compound; space group; case; experiment; theory; remark; bulk modulus [GPa]
tetragonal YNbO₄; I4₁/amd, tetragonal; -; -; DFT (PBEsol); -; 135
tetragonal LaRh₂Ga₂; P4/nmm, tetragonal; -; -; PET-OMat-S (machine-learned potential); -; 111
Sc2GeS4; C2/m; -; -; MACE-MPA-0 (machine-learned potential); -; 56
tetragonal CoPt₅Si₃; I4̄m2, tetragonal; -; -; DFT (PBEsol); -; 231
rhombohedral BaCaPBr; R3̄m, rhombohedral; -; -; DFT (PBEsol); -; 27
tetragonal CaAuBi; P4/nmm, tetragonal; -; -; PET-OMat-S (machine-learned potential); -; 39
trigonal Ga₂AlN₂As; P3m1, trigonal; -; -; PET-MAD-S 1.6 (machine-learned potential); -; 130
Co4CuIn; F-43m; -; -; MACE-MPA-0 (machine-learned potential); -; 153
BaCa3Zn2N2As2; Pm; -; -; PET-OMat-S (machine-learned potential); -; 53
cubic TaMoW₂; Fm3̄m, cubic; -; -; DFT (PBEsol); -; 286
trigonal CdZn₅S₅Se; P3m1, trigonal; -; -; DFT (PBEsol); -; 72
orthorhombic Nb₃Ru₅Ir₄; Pmmm, orthorhombic; -; -; r2SCAN meta-GGA; -; 311
tetragonal Sc₅Al₃; P4/mmm, tetragonal; -; -; MACE-MPA-0 (machine-learned potential); -; 66
tetragonal Ni₂Cu₂Al₃; I4mm, tetragonal; -; -; PET-OMat-S (machine-learned potential); -; 142
monoclinic NiCl₂; P2₁/c, monoclinic; same cell size and shape as PdCl₂; unstrained NiCl2 (R-3m): bulk modulus 25.3 GPa; r²SCAN+rVV10; -; 16
monoclinic Co₁₀FeCu; Cm, monoclinic; -; -; PET-OMat-S (machine-learned potential); -; 124
La2Cr2CSi2; I4/mmm; -; -; HSE06 hybrid DFT; -; 68
trigonal BaZn₇O₈; P3m1, trigonal; -; -; MACE-MPA-0 (machine-learned potential); -; 105
tetragonal In₃AlP₂Sb₂; P4̄m2, tetragonal; -; -; MACE-MPA-0 (machine-learned potential); -; 56
monoclinic CdPb₄Se₃Te₂; Cm, monoclinic; -; -; r2SCAN meta-GGA; -; 49
CsLi2Br3; P-4m2; -; -; r2SCAN meta-GGA; -; 19
cubic CrAl; Pm3̄m, cubic; -; -; CHGNet 0.3.0 (machine-learned potential); not the ground state; 119
rocksalt ZnO; Fm3̄m, cubic; -; bulk modulus 194 GPa (powder, 300 K, high-pressure X-ray diffraction); DFT (PBEsol); -; 189
orthorhombic Ga₄AlP₂As₃; Imm2, orthorhombic; -; -; DFT (PBEsol); -; 76